HSE06 gives BaLaCuTe3 (101) (Pnma) (outermost layer Cu, subsurface Te and Te, from the bulk band edges) a CBM depth below vacuum of 4.22 eV.

HSE06 predicts that the (001) surface of Na3BeAlSi2O8 (P21212) (ending in BeO2 over 2 Na, from the bulk band edges) has a CBM depth below vacuum of 0.78 eV.

r²SCAN gives the (001) surface of inverse spinel Zn2SnO4 (Imma) (ending in Zn over 2 O, from the bulk band edges) a CBM depth below vacuum of 4.28 eV. Experiment gives Zn2SnO4 (Fd-3m) an electron affinity of 4.1 eV.

r²SCAN predicts that the (114) surface of EuBi2O4Br (P4/mmm) (ending in BiO2 over EuBr, from the bulk band edges) has a CBM depth below vacuum of 4.75 eV.

HSE06 gives the (111) surface of Mg2SiO4 (Fd-3m) (ending in half a plane of Mg over 4 O, from the bulk band edges) a CBM depth below vacuum of -1.69 eV.

r²SCAN+U gives the (001) surface of Fe2O2(TeO3) (P21/c) (ending in O over O and Fe, from the bulk band edges) a CBM depth below vacuum of 4.73 eV.

HSE06 gives CaCu2F9 (01-11) (P321) (outermost layer F, subsurface F and F, from the bulk band edges) (remark: The work function lies outside the usual range, so it may be wrong; The electron affinity lies outside the usual range, so it may be wrong) a CBM depth below vacuum of 8.30 eV.

r²SCAN+rVV10 gives beta-As2Te3 (0001) (outermost layer Te, subsurface As, from the bulk band edges) a CBM depth below vacuum of 4.48 eV.

HSE06 gives alpha-Sr2P2O7 (001) (outermost layer O (out of 3 O), subsurface P, O, 2 O (out of 3 O) and Sr, from the bulk band edges) a CBM depth below vacuum of 2.54 eV.

r²SCAN gives the (0001) surface of Ba3Nb6Si4O26 (P-62m) (ending in Ba3O3 over 6 O, from the bulk band edges) a CBM depth below vacuum of 0.72 eV.

r²SCAN+rVV10 predicts that CuGa2AsTe2 (116) (I-4m2) (outermost layer CuGa2AsTe2, subsurface CuGa2AsTe2, from the bulk band edges) has a CBM depth below vacuum of 4.29 eV.

HSE06 predicts that double perovskite NaNd2IrO6 (001) (outermost layer 1.5 O (out of 2 O), subsurface NaIr, from the bulk band edges) (remark: 4f levels left out) has a CBM depth below vacuum of 4.51 eV.

HSE06 predicts that MgZn3Se4 (110) (I-42m) (outermost layer Zn2Se2, subsurface MgZnSe2, from the bulk band edges) has a CBM depth below vacuum of 3.90 eV.

HSE06 gives CdZnSn2As4 (101) (I-4) (outermost layer half a layer of As, subsurface Cd, from the bulk band edges) a CBM depth below vacuum of 4.28 eV.

HSE06 gives Cu2InAlTe4 (001) (I-42m) (outermost layer half a layer of Cu, subsurface 2 Te, from the bulk band edges) a CBM depth below vacuum of 3.81 eV.

r²SCAN+rVV10 gives the (110) surface of CuGaTeSe (Cc) (ending in Cu over Te, from the bulk band edges) a CBM depth below vacuum of 4.22 eV.

HSE06 gives the (010) surface of Y2Si2O7 (P21/m) (ending in half a plane of Y over 2 O, from the bulk band edges) a CBM depth below vacuum of -0.18 eV.

r²SCAN gives BaNb2O6 (001) (Pmma) (outermost layer 2 O, subsurface Nb2O2, from the bulk band edges) a CBM depth below vacuum of 4.41 eV.

HSE06 gives LaScTeO6 (10-12) (P-31c) (outermost layer O, subsurface 2 O, from the bulk band edges) a CBM depth below vacuum of 2.82 eV.

HSE06 predicts that GeNTe (023) (C2/m) (outermost layer half a layer of Te, subsurface Ge, from the bulk band edges) has a CBM depth below vacuum of 3.65 eV.

r²SCAN gives Mg3WO6 (11-20) (R-3) (outermost layer O, subsurface Mg, from the bulk band edges) a CBM depth below vacuum of 3.45 eV.

HSE06 predicts that Sr3Ga2As4 (001) (C2/c) (outermost layer half a layer of Sr, subsurface GaAs, from the bulk band edges) has a CBM depth below vacuum of 2.29 eV.

r²SCAN+rVV10 gives the (110) surface of zinc-blende InP (F-43m) (ending in InP over InP, from the bulk band edges) a CBM depth below vacuum of 4.32 eV. Measurements on it find an electron affinity of 4.4 eV ((110) face, derived from the photoelectric threshold).

HSE06 predicts that Bi6SeO12 (21-34) (R-3) (outermost layer 2 O, subsurface 3 O, from the bulk band edges) has a CBM depth below vacuum of 3.09 eV.